Simulation summary

When rhombohedral Bi₂Te₂S [R3m] is calculated with HSE06@PBE, the calculated smallest direct gap is 0.967 eV. Experimentally, Bi2Te2S (R-3m) has a band gap of 0.22 eV (polycrystal, from the Seebeck coefficient against temperature).

We ran GGA-PBE on trigonal Sr₃SiSe [P3m1] (under 2 GPa) and found that its calculated smallest direct gap is 0.542 eV.

We ran HSE on InAlO3 [P63/mmc] and found that its calculated smallest direct gap is 4.351 eV.

When InGa4AlN6 [Cm] is calculated with GGA-PBEsol, the calculated smallest direct gap is 1.543 eV.

When AgNbO3 [Cmcm] (+0.5% uniaxial strain along [001]) is calculated with HSE06@PBE, the calculated smallest direct gap is 2.883 eV. Experiment gives unstrained AgNbO3 (Pbcm) a band gap of 2.8 eV (polycrystal, UV-vis absorption).

We ran GGA-PBE on monoclinic Be₃Zn₃S₄Se₂ [Cm] (+1% axial strain along [001] at fixed cross-section) and found that its calculated smallest direct gap is 2.783 eV.

We ran GLLB-SC on GaScN2 [P3m1] (on the lattice of GaAlN2) and found that its calculated smallest direct gap is 5.068 eV.

We ran HSE06@PBE on NiAs-type BaO (-2.4% axial strain along [11̄00] at fixed cross-section) and found that its calculated smallest direct gap is 3.936 eV. Measurements on unstrained BaO (NaCl type, Fm-3m) find a smallest direct gap of 3.98 eV (single crystal, 2 K, direct gap at X point).

When rhombohedral ordered Al₀.₅InGa₀.₅O₃ [R3] is calculated with HSE06@PBE, the calculated smallest direct gap is 3.656 eV.

We ran GW (G0W0 from PBE) on monoclinic YScAl₂N₄ [P2/m] (-0.5% isotropic strain within the (001) plane) and found that its calculated smallest direct gap is 1.497 eV.

When orthorhombic Pd₃Nb₂Se₈ [Pbam] (under 6 GPa) is calculated with HSE06@PBE (remark: doubtful: the step to a band edge, which was taken from another method's bands, may not hold here), the calculated smallest direct gap is 0.792 eV.

We ran r²SCAN on orthorhombic Ti₂N₂FBr [Pmm2] and found that its calculated smallest direct gap is 0.978 eV.